Zr2RuPtNi2Si4 (C222) by PBEsol (remark: doubtful: it includes the strain energy of another functional's geometry) -> formation energy -0.87 eV/atom
Ga2AlInAsBi3 (#8), uniaxial strain ε = +1% along [010] by PBE -> calculated band gap 0.00 eV
ordered Sb2Se1.5Te1.5, free-standing 2D crystal, biaxially strained in plane by +3% by r2SCAN -> mean electron effective mass 0.13 m_e
ordered MgSe0.5Te0.5 (#160) by rev-vdW-DF2 -> volume 30.0 Å³/atom
Sn3SSe2 (#71) by PET-MAD-S 1.6 (machine-learned potential) -> formation energy -0.42 eV/atom
rock-salt AgF, uniaxial strain ε = +1.2% along [001] by TPSS -> calculated band gap 0.00 eV; vs experiment: unstrained AgF (Fm-3m): band gap 2.8 eV (4.8 K)
ordered CuIn0.75Al0.25O2 (#10) by PBEsol -> volume 12.7 Å³/atom
LiBiO3 (R-3c) by SevenNet-l3i5 (machine-learned potential) -> volume 12.6 Å³/atom
ordered W0.5Mo0.5O3, free-standing 2D crystal, uniaxially strained by +1.5% along a shortest lattice vector by PBEsol+U (remark: doubtful) -> electron affinity 6.86 eV
RuGe2 (#64), (001) plane strained biaxially by +2% by BLYP -> density of states within about 0.4 eV of the Fermi level 0.691 states/eV per atom, energy relative to the unstrained cell 5.440 meV/atom, mean in-plane stress, positive in tension 2.204 GPa
ordered Cd0.5Zn0.5Se0.5S0.5 (#25), (001) plane strained biaxially by -1% by PBE (remark: doubtful) -> static dielectric constant 10.8
Ge2SiN4 (#9), sheared by +2.25% between the [010] and [001] axes by PET-OMat-S (machine-learned potential) -> energy relative to the unstrained cell 1.734 meV/atom, shear stress 2.224 GPa
Ni6SbTe2 (I4mm), +2% biaxial strain in the (110) plane, other dimensions held by PBEsol -> calculated band gap 0.00 eV
CaHg2ZrS4 (#7) by PBE -> calculated band gap 0.99 eV
Sr2H2ClBr (#99) by PBEsol -> volume 19.9 Å³/atom
CoAl4 (#68) by PBEsol -> lattice constant a 5.446 Å, lattice constant b 10.88 Å, lattice constant c 5.456 Å, density 3.428 g/cm³, mean distance to the nearest neighbour 2.384 Å
eta2-AlCu (#12), initially C2/m by PBE -> density of states within about 0.2 eV of the Fermi level 0.215 states/eV per atom, energy relative to the P-1 structure 1.04 meV/atom
Mn3Co4 (#166), (0001) plane strained biaxially by -1% by PET-OMat-S (machine-learned potential) -> energy relative to the unstrained cell 3.658 meV/atom, mean in-plane stress, positive in tension -6.114 GPa
Al2PSb (R-3m) by BLYP -> calculated band gap 0.00 eV
pyrophanite (MnTiO3) (R-3), -3% biaxial strain in the (0001) plane by PBE+U -> largest spin moment on one atom 4.566 μB; vs experiment: unstrained MnTiO3 (I, R-3): ordered moment 4.55 μB (for Mn, neutron diffraction)
ordered Mg0.25Zn0.75O (#156), (0001) plane strained biaxially by -2.4% by PBEsol -> lattice constant a 3.173 Å, lattice constant c 21.23 Å, density 5.102 g/cm³, mean distance to the nearest neighbour 1.957 Å, shortest distance from O to its first shell of neighbours 1.941 Å, longest distance from O to its first shell of neighbours 1.970 Å
AuInS2 (#156) by r2SCAN -> density of states within about 0.2 eV of the Fermi level 0.161 states/eV per atom
ordered W0.75Mo0.25Fe2 (#156) by EAM (force field) -> elastic constant C44 86.04 GPa
orthorhombic MgSiO3 perovskite by PBEsol -> lattice constant a 4.944 Å, lattice constant b 6.917 Å, lattice constant c 4.789 Å, density 4.072 g/cm³, mean distance to the nearest neighbour 1.839 Å, shortest distance from Si to its first shell of neighbours 1.789 Å; vs experiment: a = 4.776, b = 4.928, c = 6.897 Å (orthorhombic distorted perovskite, single crystal, 300 K, single-crystal XRD in DAC, on the paper's own axes), density 4.1 g/cm³ (bridgmanite, GdFeO3-type perovskite)